compound, space group, case, theory, cell volume per atom [Å3/atom], measured
GaAl3N3Sb, Cm, -, hybrid DFT (HSE06), 16, -
PtAg3Cu4, Pmm2, -, DFT (r2SCAN), 14, -
HfTi2MoC2N2, C2, ordered C2 structure, DFT (PBEsol), 10, -
B2Cl3I3, P-6, -, HSE06+D3, 39, -
TiRu4NiAl2, R-3m, -, SevenNet-l3i5 (machine-learned potential), 14, -
Y4Au4SiGe3, Cm, (010) plane strained biaxially by +1.2%, hybrid DFT (HSE06), 21, -
niobium monoselenide (NbSe), P-6m2, -, SCAN, 18, -
HfTa6Nb2, P-3m1, -, PET-OMat-S (machine-learned potential), 19, -
omega-phase titanium, -, +0.5% uniaxial strain parallel to [0001], hybrid DFT (HSE06), 17, unstrained Ti (P63/mmc): volume 17.66 Å³/atom (diffraction)
CsTaAs2O8, C2/m, (010) plane strained biaxially by -0.5%, hybrid DFT (HSE06), 18, -
velikite (Cu2HgSnS4), -, (001) plane strained biaxially by -2%, PBEsol+D3(BJ), 20, -
B4PAsSb2, Amm2, at a pressure of 1 GPa, MACE-MPA-0 (machine-learned potential), 15, -
ilmenite-type MgGeO3, R-3, -0.5% uniaxial strain along [1-100], optPBE-vdW, 10, unstrained MgGeO3 (R-3): volume 9.67 Å³/atom (diffraction)
C10H14O4Pt, P-1, (001) plane strained biaxially by +1%, r²SCAN+rVV10, 9, "unstrained C10H14O4Pt (P-1): volume 9.54 Å³/atom (200 K, diffraction)"
cadmium telluride (CdTe), Pnma, -, optB88-vdW, 34, CdTe (F-43m): volume 34.01 Å³/atom (diffraction)
strontium trisulfide (SrS3), Aea2, (001) plane strained biaxially by -1.2%, hybrid DFT (HSE06), 25, -